Computed values

* TiGe3O8 (space group C2/m), -1% equibiaxial strain in (010): DFT (PBEsol) V/N 10 Å³/atom
* CrTiCN (space group Cm), +3.6% biaxial strain in the (001) plane: DFT (PBEsol) V/N 9 Å³/atom
* PbC (space group R-3m): DFT (PBEsol) V/N 21 Å³/atom
* V2H (space group I4_1/amd), -1% equibiaxial strain in (001): MACE-MPA-0 (machine-learned potential) V/N 10 Å³/atom
* Au3CuSn4 (space group P-3m1), +2% equibiaxial strain in (0001): rSCAN V/N 22 Å³/atom
* PtSTe (space group F-43m): PET-MAD-S 1.6 (machine-learned potential) V/N 25 Å³/atom
* Ti4CN3 (space group Pm-3m), at 2.5 gigapascals: r2SCAN meta-GGA V/N 10 Å³/atom
* Pt3Ta (space group Pmmn), -1% equibiaxial strain in (001): DFT (PBEsol) V/N 15 Å³/atom; vs experimental value: unstrained Pt3Ta (Pmmn): volume 15.39 Å³/atom (diffraction)